Simulation summary

mercury(I) iodide in No. 139 by PBEsol+D3(BJ)-ATM => volume 34.8 Å^3/atom; vs observed: volume 35.39 Å³/atom (diffraction)
InGeS3 in No. 12 by r2SCAN+D3(BJ) => volume 22.6 Å^3/atom
Y-Zn-Ga compound YZn2Ga2 in No. 139, at 4.5 GPa by AM05 => volume 16.8 Å^3/atom
AgPbBrCl2 in Pm by HSEsol => volume 32.5 Å^3/atom
Sc3RhAl3Sn2 in P-62m by PBEsol => volume 19.1 Å^3/atom
Pd-Rh-Al compound Pd2RhAl in No. 123 by PBEsol => volume 14.0 Å^3/atom
LiLuSi2O6 in No. 148 by OFR2 => volume 10.4 Å^3/atom
magnesium palladium antimonide Mg2Pd3Sb in No. 164 by HSE06 => volume 16.6 Å^3/atom
BaNi2Ge2 in Fmmm by BEEF-vdW => volume 20.9 Å^3/atom
SrLa2SnO6 in R-3, -3% uniaxial strain along [11-20] by WC => volume 15.5 Å^3/atom
HfTi2GeO8 in C2/m by r2SCAN => volume 10.6 Å^3/atom
Y-Ni-Ga compound YNiGa in No. 194 by r2SCAN => volume 18.5 Å^3/atom
tin ditelluride in No. 164 by rVV10 => volume 32.8 Å^3/atom
cesium zinc bismuth arsenide CsZn4BiAs2 in No. 123 by LDA => volume 23.6 Å^3/atom
cadmium mercury zinc selenide CdHg2Zn2Se5 in No. 119, (001) in-plane biaxial strain of -2% by Stillinger-Weber (force field) => volume 25.3 Å^3/atom
TaNS in C2/m by PBEsol (remark: doubtful: it relaxed to a cell whose proportions differ from the given one's by over 8%) => volume 18.7 Å^3/atom
Al5N4P in Imm2 by r2SCAN => volume 12.0 Å^3/atom
In3AlAsP3 in Pmm2 by rev-vdW-DF2 => volume 25.6 Å^3/atom
Ga3Al5As4Sb4 in No. 160 by r2SCAN => volume 26.0 Å^3/atom
anti-CdI2-type Ti2O in P-3m1, -1% uniaxial strain along [1-100] by HISS => volume 11.7 Å^3/atom
Cs2MgH4 in I4/mmm, +1.6% uniaxial strain along [100] by r2SCAN => volume 19.7 Å^3/atom; vs observed: unstrained Cs2MgH4 (Pnma): volume 23.59 Å³/atom (diffraction)
TiRu2CN2 in Cm by HSEsol (remark: doubtful: it relaxed to a cell whose proportions differ from the given one's by over 8%) => volume 9.9 Å^3/atom
rock-salt strontium sulphide, uniaxial strain ∥ [111]: +0.8% by r2SCAN => volume 27.7 Å^3/atom; vs observed: unstrained SrS (Fm-3m): volume 27.27 Å³/atom (diffraction)
calcium indium selenide CaIn2Se4 in No. 227 by HSE06 => volume 28.5 Å^3/atom
YSc2Rh3Ni3In3 in No. 44 by SevenNet-l3i5 (machine-learned potential) => volume 16.9 Å^3/atom
1T-TaS2 in P-3m1, +2.4% biaxial strain in the (0001) plane by HSE06+D3(BJ) => volume 18.7 Å^3/atom; vs observed: unstrained TaS2 (Fmm2): volume 35.06 Å³/atom (diffraction)
Co2Si in Fm-3m, +2% biaxial strain in the (001) plane by LDA => volume 11.8 Å^3/atom; vs observed: unstrained Co2Si (Pnma): volume 10.89 Å³/atom (diffraction)
Ti2Pt2Ni2InAl in No. 115 by r2SCAN => volume 14.7 Å^3/atom
P2S3 in P21/c by BEEF-vdW (remark: doubtful: it relaxed to a cell whose proportions differ from the given one's by over 8%) => volume 26.4 Å^3/atom
thallium cadmium bismuth chloride TlCdBiCl6 in No. 149 by PBEsol => volume 31.4 Å^3/atom
Sc-Ni-Sn compound ScNiSn in No. 216 by r2SCAN => volume 19.2 Å^3/atom; vs observed: ScNiSn (Pnma): volume 18.03 Å³/atom (diffraction)
Ga2AlN2As in No. 44 by mBEEF => volume 14.3 Å^3/atom